Calculated properties

| crystal | symmetry | system | theory | remark | result | measured |
|---|---|---|---|---|---|---|
| Sn6Ge5Si | P3m1, No. 156 | Al_Ge (site 2 of 5), 1/15 substitution | LDA | - | electronic DOS in a window of about ±0.4 eV centered on the Fermi energy 0.128 states/eV per atom | - |
| Sc8GeAs5 | I-4, No. 82 | Lu_Sc (site 2 of 2), 1/16 substitution | r2SCAN+SOC | - | electronic DOS in a window of about ±0.4 eV centered on the Fermi energy 0.855 states/eV per atom | - |
| PdRh3Ni4As2P2 | I4mm, No. 107 | - | r²SCAN | - | E_f -0.53 eV/atom | - |
| Pd5Zn | P-62m, No. 189 | neutral v_Pd (next to 9 Pd and 3 Zn), 36-site supercell | GGA-PBEsol | - | electronic DOS in a window of about ±0.4 eV centered on the Fermi energy 1.220 states/eV per atom | - |
| BaMgS2 | Pnma, No. 62 | (001)-oriented surface, 6.9 Å thick film | rev-vdW-DF2 | doubtful: it includes the strain energy of another functional's geometry | surface energy per unit area 0.69 J/m2 | - |
| Cr4AlGeC2 | P-6m2, No. 187 | (11-20)-oriented surface, 4.3 Å thick film | GGA-PBEsol | - | electronic DOS in a window of about ±0.2 eV centered on the Fermi energy 0.766 states/eV per atom; DOS spin polarization near E_F 0.43 %; largest local spin magnetic moment μ_spin 0.978 Bohr magnetons | - |
| AuPS2 | Pm, No. 6 | nanosheet, 3L | HSE06+D3 | - | calculated band gap 1.27 eV | - |
| Au4Ag4Sn | I4/mmm, No. 139 | neutral v_Au, pure-element reservoirs, 27-atom supercell | r2SCAN+SOC | doubtful: it includes the strain energy of another functional's geometry | E_f 0.59 eV | - |
| CaY5Ru4 | P4/mmm | - | r²SCAN | - | electronic DOS in a window of about ±0.2 eV centered on the Fermi energy 0.580 states/eV per atom | - |
| InGa3PAs3 | R3m, No. 160 | Cd_In, 1/4 substitution | HSE | doubtful | calculated maximum bandgap in the neighbourhood of the Fermi energy 0.650 eV; net spin magnetization integrated over the cell 0.000 Bohr magnetons; largest local spin magnetic moment μ_spin 0.000 Bohr magnetons | - |
| Mo3Ag | Cmmm | neutral Ag vacancy, 36-atom cell, Mo-rich | GGA-PBEsol | - | E_f 2.18 eV | - |
| 1T-TiSe2 | P-3m1, No. 164 | - | r2SCAN+D3(BJ) | - | volume 21.8 Å³ per atom | volume 21.80 Å³/atom (diffraction) |
| HfSTe | P3m1, No. 156 | nanosheet, 2L | HSE12s | - | electron affinity χ 4.61 eV | - |
| MoPO4 | Cmcm | Mn substituting for Mo, 1 in 8 | r2SCAN+rVV10 | not the ground state | net spin magnetization integrated over the cell 25 Bohr magnetons; largest local spin magnetic moment μ_spin 4.274 Bohr magnetons | - |
| NbW2S3Te2Se | Cm, No. 8 | - | rVV10 | - | E_f -0.60 eV/atom | - |
| BaSrRu2O6 | Imm2 | - | LDA | doubtful: it includes the strain energy of another functional's geometry | enthalpy of mixing ΔH_mix from the Imma end members SrRuO3 and BaRuO3 9.942 meV atom⁻¹ | - |
| Ti2TaNbN4 | I4/mmm, No. 139 | (100)-oriented surface, 6.5 Å thick film | GGA-PBEsol | - | electronic DOS in a window of about ±0.2 eV centered on the Fermi energy 0.541 states/eV per atom | - |
| Ca2LaTaO6 | C2/m | (010) surface, 5.9 Å film | r2SCAN+D3(BJ)-ATM | - | ionization potential (IP) 5.28 eV | - |
| ZnPSeS2 | C2/m, No. 12 | nanosheet, 2L | rVV10 | - | cleavage energy E_cl 0.34 J/m2 | - |
| Ag2Cu7 | C2/m, No. 12 | (100)-oriented surface, 15.6 Å thick film | EAM (force field) | - | surface energy per unit area 1.21 J/m2 | - |
| CuTiGe | Pnma, No. 62 | (010)-oriented surface, 7.6 Å thick film | LDA | - | calculated band gap 0.00 eV | - |
| NbNiGe | Pnma, No. 62 | (010)-oriented surface, 5.6 Å thick film | SG4 | - | electronic DOS in a window of about ±0.2 eV centered on the Fermi energy 0.810 states/eV per atom | - |
| Na3Tl2Br5 | C2/m, No. 12 | - | mBEEF | doubtful | electron effective mass m* 0.91 mₑ | - |
| Ba3Au | - | slab cut parallel to the (11-20) plane, t ≈ 14 Å, outermost Au atoms replaced with Pd | HSE | - | electronic DOS in a window of about ±0.2 eV centered on the Fermi energy 1.056 states/eV per atom | - |